DFT results

At the r²SCAN level, Ba2Fe4S3Se3 (space group Amm2) (+3% shear strain between [010] and [001]) (remark: doubtful) shows a mean density of states in a window of roughly ±0.4 eV centred on E_F of 0.536 states/eV per atom.

Experimentally, YMn6Sn4Ge2 (P6/mmm) has an ordered moment of 2.19 μB (hexagonal, Ge on 2c, single crystal, for Mn, 1.5 K, single-crystal neutron diffraction). According to optB86b-vdW, YMn6Sn4Ge2 (space group P6/mmm) has a mean density of states in a window of roughly ±0.4 eV centred on E_F of 0.602 states/eV per atom, a spin polarization around the Fermi energy of -9.64 % and a max. atomic spin moment m_s of 2.170 μ_B.

At the GGA-PBEsol level, Li4NbCu3O8 (space group C2/m) shows a mean density of states in a window of roughly ±0.4 eV centred on E_F of 0.300 states/eV per atom, a spin polarization around the Fermi energy of -0.01 % and a max. atomic spin moment m_s of 0.740 μ_B.

At the GGA-PBEsol level, TaW2Mo (space group C2/m) (ordered, space group C2/m, 67% unlike pairs) (remark: doubtful) shows a mean density of states in a window of roughly ±0.4 eV centred on E_F of 0.435 states/eV per atom.

According to r²SCAN, HfRuN (space group Pm) has a mean density of states in a window of roughly ±0.4 eV centred on E_F of 0.525 states/eV per atom.

At the GGA-PBE level, SrRuO3 (space group C2/m) shows a mean density of states in a window of roughly ±0.4 eV centred on E_F of 0.618 states/eV per atom.

At the GGA-PBEsol level, CoNi4Si10 (space group Immm) (under biaxial strain of -1% in the (010) plane) (remark: doubtful: the average over energy may be far from the value at the Fermi level itself, and can even change the other way) shows a mean density of states in a window of roughly ±0.4 eV centred on E_F of 0.217 states/eV per atom.

At the r2SCAN+D3(BJ) level, Sn2S2SeTe (space group P3m1) shows a mean density of states in a window of roughly ±0.4 eV centred on E_F of 0.221 states/eV per atom.

According to PW91, InGaTeSe (space group P2/m) has a mean density of states in a window of roughly ±0.4 eV centred on E_F of 0.376 states/eV per atom.

At the r²SCAN level, HgGaAl4Se8 (space group F-43m) shows a mean density of states in a window of roughly ±0.4 eV centred on E_F of 0.135 states/eV per atom.

According to GGA-PBE, LiAg3Rh2O6 (space group C2/m) has a mean density of states in a window of roughly ±0.4 eV centred on E_F of 0.493 states/eV per atom, a spin polarization around the Fermi energy of -40.67 % and a max. atomic spin moment m_s of 0.554 μ_B.

According to GGA-PBEsol, RhCo3Ni4Al8 (space group P4/mmm) (+2.25% shear deformation between [110] and [001]) has a mean density of states in a window of roughly ±0.4 eV centred on E_F of 0.505 states/eV per atom.

At the SCAN level, HfZr5C3N3 (space group Cm) shows a mean density of states in a window of roughly ±0.4 eV centred on E_F of 0.227 states/eV per atom.

According to WC+SOC, V4ZnC3 (space group P63/mmc) has a mean density of states in a window of roughly ±0.4 eV centred on E_F of 0.530 states/eV per atom.

According to GGA-PBE, LiCo6P4 (space group P-6m2) has a mean density of states in a window of roughly ±0.4 eV centred on E_F of 0.595 states/eV per atom.

According to GGA-PBEsol, Ag2CuO3 (space group C2/c) (uniaxial [100] strain of +4.5%) has a mean density of states in a window of roughly ±0.4 eV centred on E_F of 0.506 states/eV per atom, a strain energy of 4.518 meV atom⁻¹ and a σ_uniaxial (tensile > 0) of 2.603 GPa.

At the GGA-PBEsol level, BaSr2Nb3O9 (space group P-3m1) shows a mean density of states in a window of roughly ±0.4 eV centred on E_F of 0.238 states/eV per atom.

According to GGA-PBE, GeSi2C2Sn (space group P3m1) has a mean density of states in a window of roughly ±0.4 eV centred on E_F of 0.131 states/eV per atom.

According to GGA-PBE, YFeNi4Se8 (space group F-43m) has a mean density of states in a window of roughly ±0.4 eV centred on E_F of 0.606 states/eV per atom, a spin polarization around the Fermi energy of 33.48 % and a max. atomic spin moment m_s of 2.886 μ_B.

According to r²SCAN, Pd2PtCo3O6 (space group C2/m) (under biaxial strain of +1.5% in the (010) plane) has a mean density of states in a window of roughly ±0.4 eV centred on E_F of 0.181 states/eV per atom, a strain energy of 7.138 meV atom⁻¹ and an average of the two in-plane principal stresses (tension taken as positive) of 7.413 GPa.

At the GGA-PBE level, EuCo2Al9 (space group P6/mmm) (uniaxial [1-100] strain of +4.5%, laterally clamped) shows a mean density of states in a window of roughly ±0.4 eV centred on E_F of 0.534 states/eV per atom, a spin polarization around the Fermi energy of 53.55 %, a max. atomic spin moment m_s of 6.610 μ_B, a strain energy of 15.46 meV atom⁻¹ and a σ_uniaxial (tensile > 0) of 6.198 GPa.

According to AM05, TiRuNi2Si8 (space group P2/m) (4 GPa) has a mean density of states in a window of roughly ±0.4 eV centred on E_F of 0.309 states/eV per atom.

At the GGA-PBEsol level, Cr4GaSe8 (space group F-43m) (remark: doubtful) shows a mean density of states in a window of roughly ±0.4 eV centred on E_F of 0.406 states/eV per atom and a spin polarization around the Fermi energy of -35.23 %.

At the GGA-PBE level, Cu3Se2Te (space group P3m1) (+3% biaxial strain in (0001), no Poisson relaxation) shows a mean density of states in a window of roughly ±0.4 eV centred on E_F of 0.376 states/eV per atom.